{"compound": "Ge₅Si₃", "space_group": "R3m", "system": "+2.4% uniaxial strain along [11-20]", "method": "DFT-r2SCAN", "remark": "without LO-TO splitting", "top zone-centre optical mode [cm⁻¹]": 408}
{"compound": "CuYSn", "space_group": "P6₃mc", "method": "DFT-HSE06", "lowest zone-centre optic mode frequency (negative when imaginary) [cm⁻¹]": 100.6}
{"compound": "Lu₂Se₃", "space_group": "R-3c", "method": "DFT-PBEsol", "remark": "without LO-TO splitting", "top zone-centre optical mode [cm⁻¹]": 200}
{"compound": "KCd₂InSe₄", "space_group": "I-42m", "system": "+1% biaxial strain in the (001) plane", "method": "DSH", "calculated Eg [eV]": 1.9}
{"compound": "Ba₂CN₂BrI", "space_group": "Cm", "method": "DFT-r2SCAN", "cell length a [Å]": 10.40, "unit-cell edge length b [Å]": 4.714, "lattice parameter c [Å]": 8.408, "ρ [g/cm³]": 4.220, "mean NN distance [Å]": 2.293, "lattice parameter β (conventional cell) [degrees]": 95.42}
{"compound": "Ca₂Ga₄Se₅S₃", "space_group": "P1", "method": "DFT-r2SCAN", "ω_max(Γ) of the simulation cell [cm⁻¹]": 370.7, "E_mix (ref. CaGa₂S₄ and CaGa₂Se₄, both Cccm) [meV per atom]": 7.184}
{"compound": "CoNiSn2", "space_group": "P-3m1", "method": "HSE03+SOC", "calculated Eg [eV]": 0.0}
{"compound": "Cd₂Mg₂ZnSe₅", "space_group": "R3m", "method": "PET-MAD-S 1.6 (machine-learned potential)", "remark": "without LO-TO splitting", "top zone-centre optical mode [cm⁻¹]": 325}
{"compound": "Cs₂KOCl", "space_group": "P4/mmm", "method": "MN12-SX", "remark": "doubtful: the run may have ended in a false, metastable or unconverged electronic or spin state", "calculated Eg [eV]": 0.8}
{"compound": "ZrTi2SiO8", "space_group": "Cmmm", "method": "rigid-ion Morse (force field)", "volume per atom [Å³ per atom]": 10}
{"compound": "GaN", "system": "+6.75% shear strain between [1-100] and [11-20]", "method": "DFT-HSE06", "calculated Eg [eV]": 3.0, "experiment": "unstrained GaN (wurtzite, P63mc): band gap 3.4 eV (optical)"}
{"compound": "HfZrCoNi", "space_group": "Amm2", "method": "DFT-PBEsol", "volume per atom [Å³ per atom]": 16}
{"compound": "TiPd₃Si₈", "space_group": "Pm-3m", "system": "on the lattice of NiPd3Si8", "method": "DFT-PBEsol", "remark": "without LO-TO splitting", "top zone-centre optical mode [cm⁻¹]": 432}
{"compound": "In₃Ga₂P₂Sb₃", "space_group": "C2", "system": "-0.8% biaxial strain in the (010) plane", "method": "DFT-r2SCAN", "remark": "without LO-TO splitting", "top zone-centre optical mode [cm⁻¹]": 336}
{"compound": "Ti2ZnN", "space_group": "Cmcm", "method": "DFT-r2SCAN", "volume per atom [Å³ per atom]": 13}
{"compound": "Y₃SbAsSe", "space_group": "C2", "method": "DFT (LDA)", "volume per atom [Å³ per atom]": 25}
{"compound": "BaAgAl", "space_group": "P4/nmm", "method": "DFT-PBEsol", "ρλ along the c-axis [10⁻¹⁶ Ω m²]": 39.28}
{"compound": "Ba₂CuO₂I", "space_group": "R-3m", "method": "DFT-PBEsol", "electron band mass [m₀]": 0.85}
{"compound": "B19 MoRh", "system": "+1.5% shear strain between [100] and [001]", "method": "DFT-PBEsol", "lowest zone-centre optic mode frequency (negative when imaginary) [cm⁻¹]": 90.81}
{"compound": "Ti₂W₂N₃", "space_group": "I4/mmm", "method": "DFT-PBEsol", "density of states N(E) averaged over approximately EF ± 0.2 eV [states/eV per atom]": 0.347, "GH [GPa]": 194.4, "Young's modulus (Voigt–Reuss–Hill average) [GPa]": 487.6, "elastic stiffness constant C11 [GPa]": 702.6, "elastic stiffness constant C12 [GPa]": 106.9, "elastic stiffness constant C13 [GPa]": 147.9}
{"compound": "RbK₂ReO₄", "space_group": "I-4", "method": "DFT-PBEsol", "calculated minimum direct energy gap [eV]": 2.083}
{"compound": "MgAu2GeS4", "space_group": "I-4", "method": "MACE-MPA-0 (machine-learned potential)", "ω_max(Γ) of the simulation cell [cm⁻¹]": 304.3}
{"compound": "WTiPd4", "space_group": "P4/mmm", "method": "DFT-r2SCAN", "density of states N(E) averaged over approximately EF ± 0.2 eV [states/eV per atom]": 0.812, "direction-averaged Drude plasma frequency [eV]": 5.329, "ħω_p,ab [eV]": 6.054, "Drude ħω_p (c-axis component) [eV]": 3.448, "direction-averaged resistivity scaling figure of merit (ρ0λ) [10⁻¹⁶ Ω m²]": 8.701, "in-plane ρ0 × λ (⊥ c) [10⁻¹⁶ Ω m²]": 6.804}
{"compound": "Mg₂ZnCd₃S₂Se₄", "space_group": "P1", "method": "DFT-PBEsol", "E_f [eV atom⁻¹]": -0.8}